Pb2ZrTiO6 (Pmm2), +1% biaxial strain in the (010) plane by HSE06 (remark: doubtful: the step to a band edge, which was taken from another method's bands, may not hold here) -> calculated energy gap 3.61 eV
AgSTeY (Pmm2), biaxial ε∥ = +1%, (001) plane by PBEsol (remark: doubtful: the gap is so narrow that the bands may be inverted) -> orientationally averaged effective hole mass (harmonic average) 0.738 m0
Hf2MoO8Ti (Cm) by PBEsol (remark: doubtful: a missing or small moment may come from starting with too little spin, or none) -> calculated energy gap 0.00 eV
MgZnO2 (Cmmm) by PBEsol -> total (electronic + ionic) dielectric constant 7.1
CoCuGe2 (Pnnm) by PBE -> volume per atom 14.8 Å³ per atom
HfLaNaO6Sn (I-4), -0.8% axial strain in the [110] direction by PBE0@PBE -> calculated min. direct gap 7.008 eV
HCrO2 (Pm), -1.2% uniaxial strain along [001] by RPBE -> largest local magnetic moment (spin contribution) 2.735 μ_B
HfMo2TiO8 (P2/m), +0.5% uniaxial strain along [001] by r²SCAN -> unit-cell edge length a 4.664 Å, lattice constant b 3.142 Å, lattice parameter c 9.402 Å, mass per unit volume 6.583 g/cm³, mean nearest-neighbour (NN) spacing 2.002 Å, shortest O–X distance (X in the first shell) 1.975 Å
SnGeO4 (Cmmm), +1.2% uniaxial strain along [010] by PET-OMat-S (machine-learned potential) -> volume per atom 11.3 Å³ per atom
Al3GaO6 (R-3), +1% biaxial strain in the (0001) plane by PBEsol -> strain along the (0001) plane normal -0.563 %
CdSn3S4 (P4mm), at 6 GPa by rev-vdW-DF2 -> DOS near EF (about ±0.2 eV) 0.248 states/eV per atom
Ge4SSeTe2 (Pm), biaxial ε∥ = -0.8%, (001) plane by GW (G0W0@PBE) -> calculated energy gap 0.54 eV
manganese chromite (MnCr2O4) (F-43m), biaxial ε∥ = -1%, (001) plane by PBEsol+U -> magnetic moment per atom 0.86 μ_B/atom [observed: unstrained MnCr2O4 (spinel, Fd-3m): saturation moment per atom 0.166 μB (0 K)]
PbTi3 (P6_3/mmc), biaxial ε∥ = +3.6%, (0001) plane by r²SCAN -> volume per atom 19.3 Å³ per atom
CoRu (Pm-3m) by SevenNet-l3i5 (machine-learned potential) -> volume per atom 12.0 Å³ per atom
half-Heusler AuMgSn by PBE -> stiffness matrix element C44 30.91 GPa, Poisson's ratio (Hill) 0.324, longitudinal wave speed cL in a polycrystal 3.553 km s⁻¹, polycrystalline transverse sound velocity 1.812 km s⁻¹, elastic Debye temperature θD 212.5 K
AlInO3 (R-3c) by MACE-MPA-0+D3(BJ) (machine-learned potential) (remark: without LO-TO splitting) -> highest Γ-point phonon frequency 695 cm^-1
ZrHfO4 (I-4m2), +1.5% biaxial strain in the (001) plane by r²SCAN (remark: doubtful) -> orientationally averaged effective hole mass (harmonic average) 2.148 m0
Mg2O3Zn (I4/mmm), -1.6% axial strain in the [100] direction by LDA -> volume per atom 9.1 Å³ per atom
CaF2-type nickel disilicide, biaxial ε∥ = +0.75%, (001) plane by GFN1-xTB (tight binding) (remark: without LO-TO splitting) -> highest Γ-point phonon frequency 208 cm^-1
LiORbS (P3m1) by PBEsol+D3 -> volume per atom 21.6 Å³ per atom
Ba2ZrTiO6 (P4/mmm), -1.5% biaxial strain in the (001) plane by PBEsol -> E_strain 7.509 meV/atom, mean in-plane stress (negative in compression) -5.767 GPa
Ba2O6SnZr (P4/mmm) by PBE0@PBE -> calculated energy gap 4.24 eV [observed: BaZr0.5Sn0.5O3 (alloy, Pm-3m): band gap 4.2 eV (UV-vis diffuse reflectance at room temperature)]
InGa2ScN4 (P-42m), +2% uniaxial strain along [100], other dimensions held by PBEsol -> calculated energy gap 1.62 eV
Mo2W (Fmmm), applied [100]–[001] shear of +2.4% by PBEsol -> calculated energy gap 0.00 eV
Al3FeNi3Zn (P4mm) by WC -> volume per atom 11.7 Å³ per atom
α-gallium(III) nitride, biaxial ε∥ = -1.5%, (11-20) plane by GW (G0W0@PBE) -> calculated min. direct gap 3.187 eV [observed: unstrained GaN (wurtzite, P63mc): band gap 3.39 eV (298 K)]
InB7N8 (Cmm2), at 4 GPa by LDA (remark: doubtful) -> orientationally averaged effective hole mass (harmonic average) 0.697 m0
LaNaO6Sn2 (P4/mmm) by SevenNet-0 (machine-learned potential) -> E_f -2.10 eV/atom
Si4TaTi3 (Pmmm) by r²SCAN -> volume per atom 14.8 Å³ per atom
Mn3NRh (Pm-3m) by PET-OMat-S (machine-learned potential) -> frequency of the lowest Γ-point optical mode (negative values denote imaginary frequencies) 124.2 cm^-1
BiInPd4 (P-6m2) by PBEsol -> volume per atom 17.2 Å³ per atom